Calculated properties

tetragonal FeIr9Rh2 [P4/mmm, #123] was studied in r²SCAN, where its electronic density of states near the Fermi level (within about 0.4 eV) equals 0.995 states/eV per atom, its spin polarization near the Fermi level equals 9.15 % and its maximum local spin moment equals 3.261 Bohr magnetons. Within MS0, a neutral Ge-on-Co antisite (site 3 of 5) in tetragonal FeCo14Ge [P4/mmm, #123] (supercell of 32 atoms) (remark: doubtful: the cells may be in different spin or electronic states, so their differences needn't come from the stated change) is found to have an electronic density of states near the Fermi level (within about 0.4 eV) of 0.643 states/eV per atom, a spin polarization near the Fermi level of -27.99 %, a total spin magnetic moment of the cell of 48.18 Bohr magnetons and a maximum local spin moment of 2.741 Bohr magnetons. SrPd2In [P63/mmc] was studied in PBEsol, where its electronic density of states near the Fermi level (within about 0.4 eV) equals 0.458 states/eV per atom. monoclinic Y3Ru3Ga8 [C2/m, #12] was studied in SG4, where its electronic density of states near the Fermi level (within about 0.4 eV) equals 0.536 states/eV per atom. Within HSE06, Zr substituting for Ti in TiNb3 [P4/mmm] (1 in 8) is found to have an electronic density of states near the Fermi level (within about 0.4 eV) of 1.238 states/eV per atom. A neutral Ir-on-Ni antisite in tetragonal IrNiSi [P4/nmm, #129] (supercell of 24 atoms) was studied in MS-B86bl, where its electronic density of states near the Fermi level (within about 0.4 eV) equals 0.767 states/eV per atom. Cd replacing Au in tetragonal BaCa2Au2 [I4/mmm, #139] (on 1 of 10 sublattice sites) was studied in AM05, where its electronic density of states near the Fermi level (within about 0.4 eV) equals 0.748 states/eV per atom. Ni replacing Cr in A15 Cr3Rh (on 1 of 24 sublattice sites) was studied in HISS (remark: doubtful: the cells may differ in a second way, such as a distortion that only some of them made, so their differences needn't come from the stated change), where its electronic density of states near the Fermi level (within about 0.4 eV) equals 0.556 states/eV per atom. S replacing P (site 1 of 2) in tetragonal LaYIr2P2O2 [P4mm, #99] (on 1 of 8 sublattice sites) was studied in PBEsol, where its electronic density of states near the Fermi level (within about 0.4 eV) equals 0.285 states/eV per atom. Sn replacing Si in tetragonal LaMo2Si2C [P4/mmm, #123] (on 1 of 8 sublattice sites) was studied in HSE06, where its electronic density of states near the Fermi level (within about 0.4 eV) equals 0.352 states/eV per atom. In the lab, V5S8 (C2/m) shows an ordered moment of 1.5 μB (for V, neutron diffraction). V5S8 [C2/m] was studied in r²SCAN, where its electronic density of states near the Fermi level (within about 0.4 eV) equals 0.498 states/eV per atom, its spin polarization near the Fermi level equals 17.45 % and its maximum local spin moment equals 1.701 Bohr magnetons. Within HSE06, a neutral Ru-on-Y antisite in tetragonal Y2RuNi3Ga4 [P-4m2, #115] (supercell of 30 atoms) is found to have an electronic density of states near the Fermi level (within about 0.4 eV) of 0.395 states/eV per atom. tetragonal Ru2Al3 [I4/mmm, #139] was studied in optB88-vdW, where its electronic density of states near the Fermi level (within about 0.4 eV) equals 0.322 states/eV per atom. Ge replacing C (site 2 of 4) in trigonal TiNb7Al4C4 [P3m1, #156] (25% Ge doping) was studied in r²SCAN, where its electronic density of states near the Fermi level (within about 0.4 eV) equals 0.440 states/eV per atom. Y6PdPtAg4 [I4/mmm] was studied in r²SCAN, where its electronic density of states near the Fermi level (within about 0.4 eV) equals 0.654 states/eV per atom and its energy of mixing ΔE_mix (reference states: Y3PtAg2 and Y3PdAg2, both in space group P4/mmm) equals -3.030 meV per atom. Within r²SCAN+D3(BJ), a neutral Hf-site vacancy (site 2 of 4) in trigonal Hf4ZrSe8Te2 [P3m1, #156] (supercell of 45 atoms) is found to have an electronic density of states near the Fermi level (within about 0.4 eV) of 0.138 states/eV per atom.